Simulation summary

At the GGA-PBEsol level, double perovskite Ba2YSbO6 shows a cell volume per atom of 14.8 Å3/atom.
At the r²SCAN level, the Ba-Ag-Ni-Al compound BaAgNiAl5 (Imm2, #44) shows a cell volume per atom of 19.4 Å3/atom.
At the PET-OMat-S (machine-learned potential) level, the Ta-Co compound TaCo (Pm-3m, #221) (-1% equibiaxial strain in (001)) (remark: not the ground state) shows a cell volume per atom of 14.5 Å3/atom.
According to TM, ordered CdSe0.25Te0.75 (P3m1, #156) has a cell volume per atom of 33.0 Å3/atom.
At the HSE12s level, Rh2Cd3 (P-3m1) shows a cell volume per atom of 19.0 Å3/atom.
According to r²SCAN, RbH3Cu2S2O10 (C2/m, #12) (remark: not the ground state) has a cell volume per atom of 11.0 Å3/atom.
According to BEEF-vdW, MnBeSe2 (manganese beryllium selenide) (I-42d, #122) (remark: not the ground state) has a cell volume per atom of 21.5 Å3/atom.
At the HSE06+D3 level, C4H12F4O2Te2Sn2 (P-1, #2) shows a cell volume per atom of 12.9 Å3/atom.
According to SevenNet-0 (machine-learned potential), HfCuSi (hafnium copper silicide) (P6_3/mmc, #194) has a cell volume per atom of 15.5 Å3/atom.
At the GGA-PBEsol level, the Ni-Pd compound Ni7Pd2 (P-62m, #189) shows a cell volume per atom of 11.6 Å3/atom.
According to MACE-MPA-0 (machine-learned potential), CrSb2 (chromium antimonide) (Pnn2, #34) has a cell volume per atom of 22.9 Å3/atom. When CrSb2 (Pnnm) is measured, the volume is 22.59 Å³/atom (diffraction).
According to SOGGA, the Cr-Al compound CrAl2 (Pnma, #62) (moments aligned ferromagnetically) has a cell volume per atom of 13.8 Å3/atom.